hexagonal Co3Ge2SiTi3 (P-62m, no. 189) was studied in PET-OMat-S (machine-learned potential), where its elastic tensor component C44 equals 104.0 GPa, its polycrystalline Poisson's ratio ν (Hill average) equals 0.287, its polycrystalline P-wave velocity equals 6.429 km s⁻¹, its polycrystalline shear wave velocity equals 3.514 km s⁻¹ and its Debye characteristic temperature from elastic data equals 490.3 K.

Within HSE, FeSi-type chromium monogermanide (parallel spin configuration) is found to have a magnetic moment per atom of 1.00 μB/atom.

Within r²SCAN, rhombohedral Br6MgV (R-3, no. 148) (+3% (0001) biaxial strain) is found to have a magnetic moment per atom of 0.12 μB/atom.

Hf4TeS (Amm2) was studied in PET-OMAD-S (machine-learned potential), where its Hill shear modulus equals 67.64 GPa, its Hill-averaged Young's modulus equals 169.8 GPa, its highest Gamma-point phonon wavenumber of the calculated cell equals 291.9 1/cm, its energy relative to the P-6m2 ordering with 0% unlike pairs equals 39.05 meV per atom, its polycrystalline Poisson's ratio ν (Hill average) equals 0.255 and its polycrystalline P-wave velocity equals 4.222 km s⁻¹.

orthorhombic Au5PdZn4 (Cmmm, no. 65) was studied in HSE, where its formation energy from the elements equals -0.31 eV atom⁻¹.

Within GGA-PBEsol, trigonal LaNbO6Zr (P-31c, no. 163) (constrained to the LaTiNbO6 lattice) is found to have a bulk modulus K of 181 GPa.

InBPSb (P3m1) was studied in r²SCAN, where its polycrystalline shear wave velocity equals 3.080 km s⁻¹ and its Debye characteristic temperature from elastic data equals 363.4 K.

Within PET-OMat-S (machine-learned potential), orthorhombic Al6Ni3Pt2Ti (Amm2, no. 38) is found to have a minimum optical phonon frequency ω_min at the Γ point (imaginary modes negative) of 50.56 1/cm.

Within HSE, TaMo (C2/m) is found to have a bulk modulus K of 243 GPa.

Within GGA-PBEsol, CaAu4P2 (Cmmm) is found to have a power reflection coefficient at 589 nm of 53.88 %, a n at 589 nm of 3.043, an optical constant k at λ = 589 nm of 3.170, a n at 193 nm of 1.655 and an optical constant k at λ = 193 nm of 1.574.

211 MAX phase AlCTa2 (at a pressure of 15 GPa) was studied in r²SCAN, where its volume change equals -6.110 %.

orthorhombic palladium diselenide (Pnnm, no. 58) was studied in HSE06+D3(BJ), where its calculated energy band gap equals 0.00 eV. In the lab, PdSe2 (layered pentagonal, Pbca) shows a band gap of 0.5 eV (optical transmission and reflection).

monoclinic AgCo3Cu4 (Cm, no. 8) (applied [100]–[010] shear of +2.25%) was studied in GGA-PBEsol, where its magnetic moment per atom equals 0.60 μB/atom.

Within DD-RSH-CAM, Rb3KCu2Sb2 (Pm) (-3.6% uniaxial strain along [100]) is found to have a calculated smallest valence-to-conduction band gap at the same k-point of 2.059 eV.

rhombohedral Ni2PdSi4 (R-3m, no. 166) was studied in LAK, where its calculated energy band gap equals 0.00 eV.

cubic CdCsF6NiRb (F-43m, no. 216) (ferromagnetic) was studied in r²SCAN, where its magnetic moment per atom equals 0.20 μB/atom.

Within GGA-PBEsol, TlRhSe2 (R-3m) (on the lattice of KRhSe2) is found to have a bulk modulus K of 56 GPa.

α-CV2 (at a pressure of 10 GPa) was studied in GGA-PBEsol (remark: doubtful: two programs disagree under PBEsol), where its power reflection coefficient at 589 nm equals 58.34 %, its n at 589 nm equals 3.737 and its optical constant k at λ = 589 nm equals 3.666.

Within rVV10, UGeS (P4/nmm) is found to have a formation energy from the elements of -1.13 eV atom⁻¹.

Within HSE06+D3, tetragonal oxygen (P4_2/mnm, no. 136) (at a pressure of 2 GPa) is found to have a lattice parameter a of 4.266 angstrom, a unit-cell edge length c of 3.320 angstrom, a mass density of 1.759 g cm⁻³, a mean nearest-neighbour (NN) spacing of 1.207 angstrom, a shortest bond length from O to its first coordination sphere of 1.207 angstrom and a longest O bond length in the first coordination shell of 1.207 angstrom. When O2 (solid) at ambient pressure is measured, the density is 1.512 g/cm³ (30 K).

Within CHGNet 0.3.0 (machine-learned potential), HfNiAl (P-62m) (-2.4% uniaxial strain along [1-100]) is found to have a V/N of 15.6 Å³/atom.

Pt5ZnP (P4/mmm) (at 10 GPa) was studied in HSE, where its electronic DOS in a window of about ±0.2 eV centered on the Fermi energy equals 0.290 states/eV per atom.

Within HLE17, rhombohedral Mo6Nb (R-3m, no. 166) is found to have an electronic DOS in a window of about ±0.2 eV centered on the Fermi energy of 0.617 states/eV per atom.

Within PET-MAD-S 1.6 (machine-learned potential), rhombohedral C2Mo3N2Nb (R-3m, no. 166) is found to have a formation energy from the elements of -0.23 eV atom⁻¹.

Within GGA-PBEsol, monoclinic Au4Ga4Se7Te (Pm, no. 6) is found to have a mean bond length between the Ga site and its 4 nearest neighbours of 2.520 angstrom.

A freestanding sheet of PtSe2Te2V was studied in GGA-PBEsol (remark: doubtful), where its work function Φ equals 4.40 eV.

trigonal C6CrNb2Ta3 (P3m1, no. 156) ([1-100] axis strained uniaxially by -3%) was studied in GGA-PBEsol, where its average transverse strain equals 0.805 %.

tetragonal CuScZr (P4/nmm, no. 129) was studied in r²SCAN, where its mass density equals 5.643 g cm⁻³, its mean nearest-neighbour (NN) spacing equals 2.822 angstrom, its lattice parameter a equals 3.191 angstrom, its unit-cell edge length c equals 11.54 angstrom and its mean bond length between the Sc site and its 8 nearest neighbours equals 2.996 angstrom.

Within evGW0@r2SCAN, monoclinic Mg8S16Si3Ti (Pm, no. 6) is found to have a calculated smallest valence-to-conduction band gap at the same k-point of 4.447 eV.

Within GGA-PBEsol, tetragonal LaNiO2 (P4/mmm, no. 123) (at a pressure of 10 GPa) is found to have a calculated energy band gap of 0.00 eV.

tetragonal CuIn8Ni2Pd (P422, no. 89) was studied in HSE, where its V/N equals 19.4 Å³/atom.

Within DFT-LDA, rhombohedral AsCdInTe (R3m, no. 160) is found to have a bulk modulus K of 55 GPa.